{"compound": "rutile titania", "space_group": "P4_2/mnm", "system": "-3% biaxial strain in the (001) plane, other dimensions held", "method": "GFN1-xTB (tight binding)", "lowest optical-branch frequency at the BZ center (negative for an imaginary mode) [cm^-1]": -145.8}
{"compound": "Ba2PCl", "space_group": "R-3m", "system": "+4.5% uniaxial strain along [1-100], other dimensions held", "method": "PET-OMat-S (machine-learned potential)", "remark": "without LO-TO splitting", "highest optical phonon frequency at Γ [cm^-1]": 208}
{"compound": "Li4SbTaO6", "space_group": "C2", "method": "PBE", "ΔHf [eV/atom]": -2.10}
{"compound": "chalcopyrite beryllium silicon nitride", "space_group": "I-42d", "system": "-0.8% uniaxial strain along [001]", "method": "PBEsol", "average Poisson strain [%]": 0.252}
{"compound": "Hf3NbSi8", "space_group": "C222", "method": "PBE", "computed bandgap [eV]": 0.00}
{"compound": "ordered LiTa0.5Nb0.5O3", "space_group": "Fm-3m", "method": "HSE03", "computed bandgap [eV]": 3.07}
{"compound": "CoTi", "space_group": "Pm-3m", "method": "PBE", "ΔHf [eV/atom]": -0.39, "measured": "formation enthalpy = -82.6 kJ/mol (298 K, direct synthesis calorimetry)"}
{"compound": "manganese phosphorus trisulfide", "space_group": "C2/m", "system": "+1.5% uniaxial strain along [010], other dimensions held", "method": "rev-vdW-DF2", "remark": "doubtful", "harmonic average of the effective mass of holes over crystal directions [m_0]": 1.079}
{"compound": "ordered FeS0.5Te0.5", "system": "atomically thin sheet, +4.8% uniaxial strain in its plane, at right angles to a shortest lattice vector, other dimensions held", "method": "BLYP", "electronic density of states near the Fermi level (within about 0.2 eV) [states/eV per atom]": 0.697}
{"compound": "Sb2Se5", "space_group": "P21/c", "method": "PBEsol", "average first-shell bond length around the Se site [Å]": 2.650}
{"compound": "ordered In0.25Ga0.75Se0.625S0.375", "space_group": "P3m1", "method": "r2SCAN+D3(BJ)", "a [Å]": 3.748, "cell length c [Å]": 32.21, "volumetric mass density [g/cc]": 4.827, "nearest-neighbor distance averaged over all atoms [Å]": 2.456, "shortest Ga–neighbor distance in the first coordination shell [Å]": 2.379, "maximum first-shell bond length around gallium [Å]": 2.611}
{"compound": "RbNaTiF6", "space_group": "F-43m", "method": "r2SCANh", "computed smallest valence-to-conduction band gap at the same k-point [eV]": 6.388}
{"compound": "HfWN2", "space_group": "P-6m2", "method": "LDA", "volume per atom [A^3/atom]": 10.5}
{"compound": "MgNi3O4", "space_group": "R-3m", "system": "-2.4% biaxial strain in the (11-20) plane", "method": "PBEsol", "magnetic moment [Bohr magnetons per atom]": 0.00}
{"compound": "chalcopyrite MgSiP2", "space_group": "I-42d", "system": "+1.5% biaxial strain in the (001) plane", "method": "PBE", "remark": "doubtful", "εs": 11.4}
{"compound": "Cr4GeO8", "space_group": "C2/m", "method": "PBE+U", "volume per atom [A^3/atom]": 11.7}
{"compound": "PTaBr8", "space_group": "P2/m", "method": "PBE+D3(BJ)", "avg. NN distance at the P site (6 neighbors) [Å]": 2.611}
{"compound": "ordered Sn0.125Si0.875", "space_group": "P-43m", "method": "PBE", "VRH Poisson's ratio": 0.223, "hardness (Vickers, empirical estimate) [GPa]": 8.065, "polycrystalline P-wave velocity [km s⁻¹]": 7.112, "transverse elastic wave velocity in the polycrystal [km s⁻¹]": 4.248, "Debye temperature from elastic constants [K]": 498.7}
{"compound": "CuInIr4O8", "space_group": "F-43m", "system": "-1.2% uniaxial strain along [110]", "method": "PBE", "computed bandgap [eV]": 0.00}
{"compound": "Mg3Pb", "space_group": "P6_3/mmc", "method": "SCAN", "remark": "doubtful: it includes the strain energy of another functional's geometry", "ΔHf [eV/atom]": -0.12}
{"compound": "rock-salt titanium mononitride", "space_group": "Fm-3m", "method": "revPBE", "electronic density of states near the Fermi level (within about 0.2 eV) [states/eV per atom]": 0.425, "average Fermi velocity [10⁵ m/s]": 7.028}
{"compound": "CrOI", "system": "atomically thin sheet", "method": "HSE06", "remark": "not the ground state", "ionization potential (IP) [eV]": 5.66}
{"compound": "ordered Ba0.5Ca0.5MnO3", "space_group": "P-6m2", "method": "PBE", "remark": "not the ground state", "a [Å]": 5.568, "cell length c [Å]": 4.900, "volumetric mass density [g/cc]": 4.837, "nearest-neighbor distance averaged over all atoms [Å]": 2.090}
{"compound": "hexagonal germania", "method": "LDA", "lowest optical-branch frequency at the BZ center (negative for an imaginary mode) [cm^-1]": 121.1, "average high-frequency dielectric constant": 3.240, "direction-averaged n(0)": 1.800, "signed birefringence (nε − nω)": 0.035, "measured": "refractive index = 1.735 (quartz), size of the birefringence = 0.04 (hexagonal); GeO2 (P42/mnm): electronic permittivity = 4.4 (along c)"}